Simulation summary

Within optB86b-vdW, Heusler Ru2MnSi in Fm-3m (remark: in its own antiferromagnetic order) is found to have a net magnetization of 0.00 μB/atom.

Within PBEsol, FeAl in Pm-3m is found to have a net magnetization of 0.34 μB/atom.

Within vdW-DF3-opt2, C15 HfV2 in Fd-3m is found to have a net magnetization of 0.00 μB/atom.

Within LDA, hexagonal close-packed Lu is found to have a net magnetization of 0.00 μB/atom.

Th3P4-type Nd$_{3}$Te$_{4}$ was studied in HSE06+D3 (remark: 4f moments left out), where its net magnetization equals 0.00 μB/atom.

Mn3O4 in I41/amd was studied in r2SCAN+rVV10 (remark: in its own antiferromagnetic order), where its net magnetization equals 0.00 μB/atom. In the lab, it shows a saturation moment per atom of 0.2643 μB (spinel, single crystal, magnetometry).

Within r2SCAN+D4, Co2Si in Pnma is found to have a net magnetization of 0.50 μB/atom.

Cr$_{2}$CdS$_{4}$ thiospinel was studied in OFR2, where its net magnetization equals 0.86 μB/atom. As measured, Cr2CdS4 (Fd-3m) has a saturation moment per atom of 0.843 μB (spinel).

Within vdW-DF3-opt2, GdAs in Fm-3m is found to have a net magnetization of 3.50 μB/atom.

C15 LuRh2 in Fd-3m was studied in rVV10, where its net magnetization equals 0.00 μB/atom.

hexagonal Fe$_{12}$PbO$_{19}$ in P6$_{3}$/mmc was studied in LDA, where its net magnetization equals 0.05 μB/atom. Experiment gives it a saturation moment per atom of 0.613 μB (M-type hexagonal ferrite, per formula unit, at 0 K).

fct PtFe was studied in AM05 (remark: in its own antiferromagnetic order), where its net magnetization equals 0.00 μB/atom. Experiment gives it a net moment of 1.7 μB/atom.

C40 TaSi2 in P6422 was studied in RPBE, where its net magnetization equals 0.00 μB/atom.

monoclinic CuHgSe$_{2}$O$_{6}$ in P2$_{1}$/c was studied in PBE (remark: it relaxed far from the starting structure; in its own antiferromagnetic order), where its net magnetization equals 0.00 μB/atom.

VNaSi$_{2}$O$_{6}$ pyroxene was studied in PBE+U (remark: in its own antiferromagnetic order), where its net magnetization equals 0.00 μB/atom.

tetragonal Ni$_{2}$LuB$_{2}$C in I4/mmm was studied in LAK, where its net magnetization equals 0.00 μB/atom.

Within r2SCAN+D3, Heusler-type Mn$_{3}$Si is found to have a net magnetization of 0.25 μB/atom.

Within PBEsol, tetragonal La$_{3}$Si$_{2}$ in P4/mbm is found to have a net magnetization of 0.00 μB/atom.

Within HSEsol, rhombohedral Cr$_{2}$Ba$_{3}$O$_{8}$ in R$\bar{3}$m (remark: in its own antiferromagnetic order) is found to have a net magnetization of 0.00 μB/atom.

Within vdW-DF3-opt2, tetragonal EuSe$_{2}$ in I4/mcm (remark: in its own antiferromagnetic order) is found to have a net magnetization of 0.00 μB/atom. Experiment gives it a saturation moment per atom of 2.333 μB (tetragonal, single crystal, in a saturating field, 2 K, isothermal magnetisation).

tetragonal Fe$_{2}$SrAs$_{2}$ in I4/mmm was studied in PBE+D3 (remark: in its own antiferromagnetic order), where its net magnetization equals 0.00 μB/atom.

tolbachite (CuCl$_{2}$) was studied in LAK (remark: in its own antiferromagnetic order), where its net magnetization equals 0.00 μB/atom.

red bronze KMo3O9 in C2/m was studied in LAK, where its net magnetization equals 0.00 μB/atom.

Within r2SCANh, cubic V$_{4}$AlS$_{8}$ in F$\bar{4}$3m is found to have a net magnetization of 0.54 μB/atom.